DFT results

According to AM05, SrLiP (P6₃/mmc) (fixed LiSrAs cell) has a computed Eg^dir of 1.397 eV.
According to DD-PBE0, BaZnMgTe3 (Cmcm) has a computed Eg^dir of 0.997 eV.
At the DFT-PBEsol level, Ga3BP4 (P-4m2) (+2.25% biaxial strain in the (001) plane, other dimensions held) shows a computed Eg^dir of 0.629 eV.
Measurements on Al0.6Ga0.4N (alloy, wurtzite, P63mc) find a band gap of 4.72 eV (film, 295 K, optical transmission). According to M06-SX, Al₃Ga₂N₅ (Imm2) (20 GPa) has a computed Eg^dir of 5.011 eV.
At the DFT-HSE06 level, Zn₄MgSeTe₄ (Imm2) (uniaxial [001] strain of +2.4%, laterally clamped) shows a computed Eg^dir of 2.115 eV.
According to DFT-HSE06, Sn₂CdPb₂S₅ (R3̄m) has a computed Eg^dir of 0.677 eV.
At the DFT-HSE06 level, Ga₂AgCuBr₈ (C2) (3 GPa) shows a computed Eg^dir of 3.461 eV.
At the DFT-HSE06 level, BiRb₂CsF₆ (R3) shows a computed Eg^dir of 6.237 eV.
According to PBEsol+D3(BJ), NaZnSeH (R-3m) has a computed Eg^dir of 1.970 eV.
At the DFT-HSE06 level, Sn₃Se₃S₂Te (P1) shows a computed Eg^dir of 1.324 eV.
According to GLLB-SC, AgAuCl₆ (P312) has a computed Eg^dir of 0.604 eV.
In experiments on TiCaO3 (orthorhombic perovskite, Pnma), the smallest direct gap is 3.5 eV (Gamma-Gamma, approximate). At the DFT-HSE06 level, TiCaO₃ (Imma) shows a computed Eg^dir of 3.839 eV.
According to DD-r2SCANH, W₂SrBaO₈ (I4̄) has a computed Eg^dir of 7.715 eV.
At the B3PW91 level, Hg3Zn2Te5 (I-4m2) (-2.4% uniaxial strain along [001]) (remark: doubtful: the k-mesh, or the interpolation on it, may be too coarse) shows a computed Eg^dir of 0.857 eV.
When unstrained InCuS2 (chalcopyrite, I-42d) is measured, the band gap is 1.5 eV. According to r2SCAN+D4, roquesite (InCuS₂) ((100)-plane biaxial strain: -3%) has a computed Eg^dir of 0.400 eV.
According to mBJ, AlIn₂YN₄ (I4̄) (fixed ScIn₂AlN₄ cell) has a computed Eg^dir of 2.883 eV.